Computed values

According to LDA, F1 Rb3 Te1 in No. 221 (+1% biaxial strain in the (001) plane) has an E_strained − E_unstrained of 0.965 meV/atom and an average in-plane stress (σxx + σyy)/2 (tensile > 0) of 0.545 GPa.

At the r²SCAN level, As2 Ga7 Sb5 in No. 160 (at 1 GPa) shows a unit-cell edge length a of 4.227 Å, a lattice constant c of 72.32 Å, a crystallographic density Dx of 5.551 g cm⁻³, an average nearest-neighbor distance of 2.558 Å, a minimum first-shell distance around As of 2.442 Å and a first-shell As bond distance (max.) of 2.545 Å.

According to optB88-vdW, NbPt2 in Immm (remark: without LO-TO splitting) has a highest optical phonon frequency at Γ of 193 cm^-1.

According to HLE17, CrB-type molybdenum monoboride (+0.8% biaxial strain in the (001) plane) has a DOS near EF (about ±0.2 eV) of 0.495 states/eV per atom and an average band velocity magnitude at EF of 5.245 10⁵ m/s.

At the GGA-PBEsol level, zinc-blende mercury(II) sulfide (-1% uniaxial strain along [001]) (remark: without LO-TO splitting) shows a highest optical phonon frequency at Γ of 178 cm^-1. Experimentally, HgS (F-43m) has a highest zone-centre phonon of 177 cm⁻¹ (film, optical spectra).

At the r²SCAN level, intermetallic NiRhAl2 in No. 156 (on the lattice of NiCuAl2) shows a resistivity ρ at 300 K of 12.6 micro-ohm cm.

At the r²SCAN level, intermetallic RhAg4 in No. 87 shows a DOS near EF (about ±0.4 eV) of 0.534 states/eV per atom and a highest zone-center phonon frequency of the computed cell of 171.0 cm^-1.

At the r2SCAN+SOC level, cesium zinc fluoride (Cs2ZnF5) in No. 123 (remark: doubtful: the average over energy may be far from the value at the Fermi level itself, and can even change the other way) shows a DOS near EF (about ±0.2 eV) of 0.868 states/eV per atom.

According to HSE, silver cadmium selenide (Ag2CdSe4) in No. 88 has a formation energy from the elements of -0.05 eV/atom.

At the HISS level, YMnRuSi2 in I-4m2 shows a DOS near EF (about ±0.4 eV) of 0.275 states/eV per atom, a spin polarization near the Fermi level of -0.43 %, a largest atomic spin magnetic moment of 3.916 μ_B and an excess enthalpy over a mechanical mixture of I4/mmm YMn2Si2 and I4/mmm YRu2Si2 of 28.90 meV/atom.

According to vdW-DF2, rubidium potassium palladium bromide (RbKPdBr4) in No. 47 (at 3 GPa) (remark: without LO-TO splitting) has a highest optical phonon frequency at Γ of 224 cm^-1.

According to HSE, hafnium iridium silicide (HfIr2Si2) in No. 139 (remark: without LO-TO splitting) has a highest optical phonon frequency at Γ of 595 cm^-1.

At the GGA-PBEsol level, α-cadmium(II) sulfate (at 4 GPa) shows a volume per atom of 11.6 Å³/atom. In experiments on CdSO4 (Pmn21) at ambient pressure, the volume is 12.12 Å³/atom (diffraction).

At the HSE level, LiAgGa2S4 in I-42m (+1.2% biaxial strain in the (001) plane) shows a calculated smallest valence-to-conduction band gap at the same k-point of 2.486 eV, an E_strained − E_unstrained of 1.657 meV/atom and an average in-plane stress (σxx + σyy)/2 (tensile > 0) of 1.054 GPa.

At the r²SCAN level, BaSrF2 in R-3m (+3% biaxial strain in the (0001) plane) shows a volume per atom of 29.5 Å³/atom.

According to GGA-PBEsol, calcium silver gallium germanide (CaAg2GaGe) in No. 107 has a B0 of 74 GPa.

According to HSE, copper monoxide in No. 131 has a volume per atom of 10.9 Å³/atom. When CuO (C2/c) is measured, the volume is 10.13 Å³/atom (diffraction).

According to r2SCAN+SOC, Ga2Al2P3Sb in P3m1 has a formation energy from the elements of -0.48 eV/atom.

At the GGA-PBEsol level, intermetallic WMo2Re in No. 123 shows a formation energy from the elements of 0.05 eV/atom.

At the PET-OMat-S (machine-learned potential) level, ordered LuNiGe0.5Si0.5 in No. 187 shows a B0 of 105 GPa.

According to HSE, As2 La3 Se1 in No. 12 has a calculated bandgap energy of 0.00 eV.

At the r²SCAN level, YTaN2O in Pmc21 shows a unit-cell edge length a of 3.959 Å, a cell parameter along the b axis of 5.566 Å, a lattice constant c of 5.720 Å, a crystallographic density Dx of 8.270 g cm⁻³ and an average nearest-neighbor distance of 2.029 Å.

According to HSE, Al2 As2 Ga1 P1 in No. 119 (+3.6% biaxial strain in the (001) plane) has a calculated smallest valence-to-conduction band gap at the same k-point of 1.702 eV.

At the PET-OMat-S+D3(BJ) (machine-learned potential) level, Cl1 H2 I3 Lu2 in No. 156 shows a formation energy from the elements of -1.55 eV/atom.

According to SevenNet-0 (machine-learned potential), Sr2Cu2SiGe in P-6m2 has a volume per atom of 23.3 Å³/atom.

At the r2SCAN+D3(BJ) level, TaSe2 in R-3m (+3.38% shear strain between [1-100] and [11-20]) shows a lowest zone-centre optic mode frequency (negative when imaginary) of 149.5 cm^-1.

At the MACE-MPA-0 (machine-learned potential) level, ordered Cd0.6Hg0.4S0.8Se0.2 in No. 160 shows a volume per atom of 27.4 Å³/atom.

According to WC, rubidium sodium lithium hydride (Rb2NaLi3H6) in No. 5 (remark: doubtful: it includes the strain energy of another functional's geometry) has an excess enthalpy over a mechanical mixture of Immm RbNa2H3 and Immm RbLi2H3 of 12.38 meV/atom.

According to PET-OMat-S (machine-learned potential), ordered BaTeSe0.5S0.5 in No. 1 has a volume per atom of 37.8 Å³/atom.

At the HSE level, scandium arsenide (Sc2As) in No. 129 shows a lowest zone-centre optic mode frequency (negative when imaginary) of 125.2 cm^-1.

At the HISS+SOC level, intermetallic W2Nb in No. 63 (+2.4% biaxial strain in the (100) plane, other dimensions held) shows a DOS near EF (about ±0.2 eV) of 0.371 states/eV per atom, an E_strained − E_unstrained of 35.37 meV/atom and an average in-plane stress (σxx + σyy)/2 (tensile > 0) of 13.74 GPa.

At the r²SCAN level, MgNa2SiSe4 in I-42m shows a lowest zone-centre optic mode frequency (negative when imaginary) of 59.43 cm^-1.